Computed values

When trigonal iron thiogallate (FeGa2S4) in P-3m1 (ferromagnetic (10-10) planes stacked antiferromagnetically) is calculated with hybrid DFT (HSE06), the net spin moment is 0.00 μ_B/atom.

When tetragonal NpRu2Si2 in I4/mmm is calculated with DFT (r2SCAN), the net spin moment is 0.76 μ_B/atom.

When orthorhombic Mo2ZrVSe8 in Pmm2 is calculated with DFT (r2SCAN), the net spin moment is 0.06 μ_B/atom.

We ran hybrid DFT (HSE06) on tetragonal Fe6InSb in P4/mmm (+3.6% equibiaxial strain in (001)) and found that its net spin moment is 2.22 μ_B/atom.

We ran LDA (VWN) on cubic EuPt4Ag in F-43m (remark: not the ground state) and found that its net spin moment is 1.10 μ_B/atom.

We ran DFT (LDA) on tetragonal Ru4Ni5 in I4/mmm (in the unit cell of Ru4Ir5) and found that its net spin moment is 0.00 μ_B/atom.

We ran optB88-vdW on trigonal PtNi3Cu2 in P-3m1 and found that its net spin moment is 0.24 μ_B/atom.

When monoclinic VSnPtS6 in Cm is calculated with r2SCAN+D3(BJ), the net spin moment is 0.11 μ_B/atom.

When cubic CoNi7 in Fm-3m (-0.5% equibiaxial strain in (001)) is calculated with MVS, the net spin moment is 0.91 μ_B/atom.

We ran DFT (r2SCAN) on tetragonal Co4Al3Si in P4/mmm (P = 10 GPa) and found that its net spin moment is 0.19 μ_B/atom.

When MnCo2Sn in Fm-3m (+1.5% biaxial strain in the (111) plane) is calculated with TM, the net spin moment is 1.26 μ_B/atom. Experiment gives unstrained MnCo2Sn (Fm-3m) a saturation moment per atom of 1.27 μB (saturation magnetisation).

When tetragonal IrCo in I41/amd is calculated with optB88-vdW, the net spin moment is 0.34 μ_B/atom.

We ran DFT-PBEsol on tetragonal Ti2NbSn in P42/mmc and found that its net spin moment is 0.08 μ_B/atom.

When CsCrS2 in Immm is calculated with DFT (r2SCAN), the net spin moment is 0.75 μ_B/atom.

When orthorhombic BaCaMnO4 in Fmm2 is calculated with hybrid DFT (HSE06), the net spin moment is 0.00 μ_B/atom.

When cubic Co3Ga in Fm-3m is calculated with WC, the net spin moment is 0.99 μ_B/atom.

We ran DFT (r2SCAN) on cubic HfFe4Cu in F-43m and found that its net spin moment is 1.49 μ_B/atom.

When tetragonal Au4MnS4 in I-42m is calculated with PBEsol+SOC, the net spin moment is 0.40 μ_B/atom.

When UCo5Si3 in P4/mmm (+2.25% biaxial strain in the (001) plane) is calculated with AM05, the net spin moment is 0.62 μ_B/atom.

When cubic Cr3Pd in Pm-3n (in the unit cell of V3Pd) is calculated with DFT (LDA), the net spin moment is 0.00 μ_B/atom.

We ran hybrid DFT (HSE06) on monoclinic TaMnSe5 in P21/m (+1.5% uniaxial deformation along [010]) (remark: not the ground state) and found that its net spin moment is 0.56 μ_B/atom.

We ran vdW-DF-C09 on hexagonal Co5Si in P-62m and found that its net spin moment is 0.95 μ_B/atom.

We ran hybrid DFT (HSE06) on cubic BaCrSe3 in Pm-3m (remark: not the ground state) and found that its net spin moment is 0.58 μ_B/atom.

We ran DFT-PBEsol on rhombohedral MnB2GeO6 in R-3 (ferromagnetic (10-11) planes stacked antiferromagnetically) and found that its net spin moment is 0.00 μ_B/atom.

When tetragonal bilayer strontium ruthenate (under biaxial strain of +2% in the (110) plane, other dimensions fixed) is calculated with hybrid DFT (HSE06), the net spin moment is 0.34 μ_B/atom.

We ran hybrid DFT (HSE06) on tetragonal Am2O2BrCl in P4mm (+3% equibiaxial strain in (100)) and found that its net spin moment is 2.00 μ_B/atom.

We ran DFT-PBEsol on Rh2O3(II)-type iron(III) oxide (under biaxial strain of -2.25% in the (100) plane, other dimensions fixed) and found that its net spin moment is 0.40 μ_B/atom. As measured, unstrained Fe2O3 (maghemite (γ)) has a saturation moment per atom of 0.5 μB.

We ran DFT (r2SCAN) on orthorhombic UCo2Si2 in Fmmm (+2% equibiaxial strain in (001)) and found that its net spin moment is 0.30 μ_B/atom.

We ran DFT-PBEsol on tetragonal Hf4FeIr3 in I4/mmm and found that its net spin moment is 0.15 μ_B/atom.

We ran hybrid DFT (HSE06) on orthorhombic Co6Fe3Al2In in Immm and found that its net spin moment is 1.39 μ_B/atom.

When trigonal Co2Mg3 in P-3m1 (in the unit cell of Co2In3) is calculated with hybrid DFT (HSE06), the net spin moment is 0.64 μ_B/atom.

When cubic WNi7 in Fm-3m is calculated with hybrid DFT (HSE06) (remark: doubtful: the run may have ended in a false, metastable or unconverged electronic or spin state), the net spin moment is 0.27 μ_B/atom.